According to r²SCAN, tetragonal KNb$_{4}$O$_{6}$ (P4/mmm) has a G of 107 GPa and an elastic modulus of 273 GPa.
According to r2SCAN+rVV10, the (001) surface of orthorhombic HgIn$_{2}$Se$_{3}$ (Pmma) has an IP of 4.91 eV.
At the r²SCAN level, the (110) surface of orthorhombic AlGaNiO$_{4}$ (Imma) shows an IP of 5.03 eV.
According to HSE06, tetragonal CdSe$_{5}$Zn$_{4}$ (I-4m2) has a theoretical energy gap of 2.16 eV. In the lab, Cd0.2Zn0.8Se (alloy, zincblende, F-43m) shows a band gap of 2.37 eV (film, 300 K, spectroscopic ellipsometry).
According to r²SCAN, the (11-21) surface of hexagonal GdNi$_{2}$Zn$_{3}$ (P6/mmm) has an E$_{surf}$ of 1.47 J m⁻².
At the r2SCAN+rVV10 level, C5H4O2N4 (P-1) shows a G of 5 GPa and an elastic modulus of 14 GPa.
At the r²SCAN level, the (130) surface of TlY6S4 (Cmcm) (remark: on (130), with the saddle 0.15 eV below the gas) shows an energy barrier for dissociating gaseous H$_{2}$ on the surface (r²SCAN) of 0 eV.
According to r²SCAN, tetragonal La$_{2}$MgO$_{2}$Se$_{2}$ (P4$_{2}$/nmc) has a r2SCAN-calculated ε$_{inf}$ of 5.19.
According to r2SCAN+rVV10, the (110) surface of Pb6GeO8 (F-43m) has an electron affinity E$_{ea}$ calculated with a semilocal XC functional of 2.86 eV and a semilocal ionization energy of 5.41 eV.
At the r2SCAN+rVV10 level, cubic BaO$_{6}$SrWZn (F-43m) shows a conduction-band density of states effective mass of 4.00 m_e, a hole DOS mass of 10.01 m_e, a minimum CB to CB+1 separation ΔE$_{min}$ around the CBM of 0.59 eV, a minimum directional electron effective mass of 1.68 m_e, a maximum directional electron effective mass of 1.68 m_e and an energy of the lowest opposite-spin conduction state above the conduction band minimum of 0.00 eV.
According to r2SCAN+rVV10, orthorhombic BaCaGa$_{4}$O$_{8}$ (Imm2) has a volumetric mass density of 5.04 g/cc, a formation energy ΔE$_{cp}$ relative to the most competing phases of -2 meV atom⁻¹ and a cohesion energy of 5.33 eV/atom.
At the r²SCAN level, tetragonal CoIr$_{4}$ (I4/m) (remark: the magnetic order is undecided) shows a largest atom-resolved magnetic moment of 1.97 μ_B, a saturation magnetization of 0.00 T, an absolute DOS spin polarization at E$_{F}$ of 0.00 % and an energy gain of the FM state over the most stable alternative spin configuration of -3 meV per magnetic atom.
At the HSE06+D3 level, Sn2P2S6 (R-3) (no spin) shows a volume per atom of 22.9 Å3/atom. Experimentally, Sn2P2S6 (P21/c) has a volume of 22.66 Å³/atom (diffraction).
At the HSE06 level, Mg(IO3)2 (P21) shows a net magnetization of 0.00 μB/atom.
According to HSE06, as a correction to r2SCAN, the (102) surface of chalcopyrite copper gallium ditelluride has an ionization energy (HSE06) of 5.13 eV and an electron affinity (EA) from the HSE06 hybrid functional of 3.81 eV.
According to the study of adsorption in HSE06 (starting from r2SCAN's structures), the (111) surface of orthorhombic BBeMo$_{2}$ (Amm2) (remark: on one of two sides that nearly tie) has an energy of adsorption of CO from the Heyd–Scuseria–Ernzerhof (HSE06) functional of -1.919 eV.